[DFT (LDA)] hexagonal GaP: energy relative to the zinc blende structure = 8.37 meV/atom
[DFT-PBEsol] RbK4CuSb2 (rubidium potassium copper antimonide) in R-3m: elastic constant C13 = 4.89 GPa, elastic constant C33 = 41.95 GPa, elastic constant C44 = 1.24 GPa, Poisson's ratio (Hill average) = 0.358
[DFT-r2SCAN] NbPd2Al in P4/mmm, at 6 GPa: lattice constant a = 2.834 Å, lattice constant c = 7.289 Å, density = 9.434 g/cm³, mean distance to the nearest neighbour = 2.628 Å, shortest distance from Al to its first shell of neighbours = 2.559 Å, longest distance from Al to its first shell of neighbours = 2.834 Å
[DFT-HSE06] Cd4HgSSe4 in R3m, -0.8% (0001) biaxial strain (remark: without LO-TO splitting): top optical phonon = 276 cm-1
[DFT-HSE06] intermetallic Pd2FeAu in P4/mmm (remark: doubtful: it relaxed to a cell whose proportions differ from the given one's by over 8%): calculated band gap = 0.00 eV
[DFT-PBEsol] 312 MAX phase Ti3C2Sn: energy of formation = -0.89 eV/atom
[DFT-PBEsol] Ca2CdZnTe4 (calcium cadmium zinc telluride) in I-4: hole mass (harmonic mean over directions) = 0.737 m_e, shear modulus (Hill average) = 4.94 GPa, Young's modulus (Hill average) = 14.01 GPa, elastic constant C11 = 50.11 GPa, elastic constant C12 = 32.84 GPa
[DFT-r2SCAN] LiZn2AlSe4 (lithium zinc aluminum selenide) in I-42m: hole mass (harmonic mean over directions) = 0.517 m_e
[DFT-HSE06] In6AlAs7 in I-4m2, on the lattice of In6AlP7: calculated band gap = 1.26 eV
[DFT-PBEsol] intermetallic YHf2Rh3 in P4/mmm: resistivity times mean free path, ρλ (in the basal plane) = 9.337 10⁻¹⁶ Ω m², resistivity times mean free path, ρλ (along c) = 11.05 10⁻¹⁶ Ω m², Poisson's ratio (Hill average) = 0.375, longitudinal speed of sound in a polycrystal = 4.178 km/s, transverse speed of sound in a polycrystal = 1.869 km/s, elastic Debye temperature = 240.3 K
[WC] galena (PbS) in Fm-3m, +2% (111) biaxial strain: volume = 26.5 Å³/atom; vs experiment: unstrained PbS (Fm-3m): volume = 25.98 Å³/atom (200 K, diffraction)
[r2SCANh] Ge2SSe3 in Cm, -1.2% biaxial strain in the (001) plane: calculated smallest direct gap = 2.104 eV
[rVV10] SbI3Br2Cl6 in P-1: volume = 32.6 Å³/atom
[DFT-PBEsol] Cd2Mg2STe3 in Amm2: mean electron mass = 0.14 m_e
[DD-RSH-CAM] Ba2ZrSnO6 (barium zirconium tin oxide) in Fm-3m, pressure: 6 GPa: calculated smallest direct gap = 7.549 eV; vs experiment: BaZr0.5Sn0.5O3 (alloy, Pm-3m) at ambient pressure: band gap = 4.2 eV (UV-vis diffuse reflectance at room temperature)
[DFT (LDA)] In2BNAs2 in Cm: density of states within about 0.2 eV of the Fermi level = 0.093 states/eV per atom